Simulation summary

ZrFe₂Si₂(001) slab [I4/mmm] | r²SCAN | surface energy: 2.25 J/m²
Ti₂NbO₆(101̄1) slab [P3̄1m] | r²SCAN | work function: 4.24 eV
ScMoGe(101) slab [Pnma] | r²SCAN (remark: on (101), next to Mo and Sc) | energy of H2's fragments side by side in r2SCAN: -1.73 eV
AlV₃O₉ [C2/c] | r2SCAN+rVV10 | volume: 14.2 Å³ per atom
hexagonal La₂O₃ [P3̄m1] | r²SCAN | density: 6.58 g/cm³ | cohesive energy: 6.96 eV/atom [observed: density 6.48 g/cm³ (hexagonal, X-ray cell dimensions), cohesive energy 7.03 eV per atom (with the zero-point motion left in, extrapolated to 0 K, from enthalpies of formation and atomisation)]
Y₅Nb₂O₁₂ [C2/m] | r²SCAN | density: 5.35 g/cm³ | energy above competing phases: 17 meV/atom | cohesive energy: 7.14 eV/atom
In₁₇CrMo₃O₃₆ [P1] | r²SCAN (remark: the magnetic order is undecided) | largest atomic moment: 2.34 μB | magnetisation: 0.05 T | lead of parallel spins over the best other order: 0.0 meV per magnetic atom
La₂N [R3̄m] | r2SCAN+rVV10 | density: 6.17 g/cm³ | energy above competing phases: 32 meV/atom | cohesive energy: 5.46 eV/atom | states at Fermi level: 0.48 per eV per atom
CuCdGaTe₃ [Cm] | r2SCAN+rVV10 | net magnetic moment: 0.00 μB per atom
EuYIn [P6₃/mmc] | PBEsol, harmonic | lowest optical phonon at Γ (negative if imaginary) by PBEsol: 65 cm⁻¹ | highest phonon at Γ without the LO shift by PBEsol: 156 cm⁻¹ | lowest phonon among the waves that double the cell (negative if imaginary) by PBEsol: -14 cm⁻¹ | most imaginary phonon (negative, or 0 if there is none) by PBEsol: -14 cm⁻¹ | top of the phonon spectrum by PBEsol: 160 cm⁻¹
Al₂SeO₆ [Pnnm] | r2SCAN+rVV10 | bulk modulus: 181 GPa
Sr₉Ca₁₇PbO₂₇ [R3m] | G0W0 with spin-orbit coupling | theoretical band gap: 4.75 eV